In the lab, FeB (Pnma) shows a volume of 8.23 Å³/atom (300 K, diffraction). With PBEsol, we obtain for orthorhombic FeB (space group Pnma) (spin-restricted) a volume of 7.6 Å³ per atom.

Calculations on rhombohedral Li5HF4 (space group R-3m) with HSE06+BSE yield a binding energy of the lowest direct exciton of 1.828 eV, an energy of the lowest bright exciton of 5.226 eV and a refractive index at 589 nm with excitons of 1.605.

Calculations on monoclinic Ti3Si4Ge2 (space group C2) with r2SCAN yield a density of states within about 0.2 eV of the Fermi level of 0.382 states/eV per atom.

With HSE06, we obtain for tetragonal Rb2MgMnF6 (space group P4/mmm) (under biaxial strain of +0.5% in the (001) plane) (remark: not the ground state) a calculated band gap of 5.11 eV.

With r2SCAN, we obtain for Ti2Ta2CoAl7 (space group Imm2) (-1.5% biaxial strain in the (001) plane) a magnetic moment of 0.10 μB per atom.

Calculations on tetragonal Ga4AlAs5 (space group I-4) (under biaxial strain of +1% in the (001) plane) with r2SCAN yield an electron effective mass of 0.07 electron masses.

With LDA, we obtain for tetragonal HfIrSb (space group P4/nmm) (remark: doubtful) a density of states within about 0.4 eV of the Fermi level of 0.365 states/eV per atom.

Calculations on hexagonal HfTaAl (space group P63/mmc) with BEEF-vdW yield a formation energy of -0.24 eV per atom.

With PBEsol, we obtain for rhombohedral KHgN3O6 (space group R3) an electron effective mass of 0.45 electron masses.

With PET-MAD-S 1.6 (machine-learned potential), we obtain for hexagonal Hf3TiC2S2 (space group P-6m2) a transverse speed of sound in a polycrystal of 3.588 km/s and an elastic Debye temperature of 485.2 K.

Calculations on trigonal Zr3S3Se2Te (space group P3m1) (under biaxial strain of +1.6% in the (0001) plane) with HSE06+D3(BJ) yield a density of states within about 0.2 eV of the Fermi level of 0.118 states/eV per atom.

With HSE12, we obtain for Ga4Al3Sb4As3 (space group Imm2) a calculated smallest direct gap of 1.409 eV.

Calculations on orthorhombic Zn3STe2 (space group C222) with MACE-MPA-0 (machine-learned potential) (remark: without LO-TO splitting) yield a highest zone-center phonon of 228 cm⁻¹.

With r2SCAN, we obtain for rhombohedral perovskite LaAlO3 (under +4.5% shear between [0001] and [11-20]) a hole mass (harmonic mean over directions) of 1.438 m_e, a median energy of the optical transitions of 9.652 eV, an energy relative to the unstrained cell of 7.222 meV/atom and a shear stress of 5.056 GPa.

With HSE06, we obtain for hexagonal AuCu5 (space group P-62m) a bulk modulus of 129 GPa.

Calculations on tetragonal AuAl3In2Se8 (space group P-4) with PET-OMat-S (machine-learned potential) yield a shear modulus (Hill average) of 17.87 GPa, a Young's modulus (Hill average) of 45.07 GPa, an elastic constant C11 of 49.00 GPa, an elastic constant C12 of 27.13 GPa, an elastic constant C13 of 21.88 GPa and an elastic constant C33 of 44.81 GPa.

Calculations on Ca3Sc3Sn2TaO14 (space group P321) (at 6 GPa) with r2SCAN yield an electron effective mass of 0.59 electron masses.

Calculations on orthorhombic AsO2 (space group Pmna) (under 4.5 GPa) with HSE06+D3(BJ) yield a calculated band gap of 0.00 eV.

Calculations on hexagonal SrGa2As2 (space group P63/mmc) with PBEsol yield a calculated band gap of 0.00 eV.

With PET-OMat-S (machine-learned potential), we obtain for rhombohedral Ag3TaSSe3 (space group R3m) (remark: without LO-TO splitting) a highest zone-center phonon of 371 cm⁻¹.

With LDA, we obtain for hexagonal CaCdPH (space group P63mc) a calculated smallest direct gap of 1.362 eV.

Calculations on C6H6N2O2S (space group P-1) with r2SCAN+D3(BJ) yield a formation energy of -0.22 eV per atom.

With PBEsol, we obtain for tetragonal Ta2Mn4GeSi (space group P4/mmm) (lattice fixed to that of V2Mn4GeSi) an elastic constant C33 of 646.6 GPa, an elastic constant C44 of 140.0 GPa, a Poisson's ratio (Hill average) of 0.325, a longitudinal speed of sound in a polycrystal of 6.862 km/s, a transverse speed of sound in a polycrystal of 3.497 km/s and an elastic Debye temperature of 519.5 K.

Calculations on orthorhombic CdZr3O (space group Cmcm) with r2SCAN yield a formation energy of -1.23 eV per atom.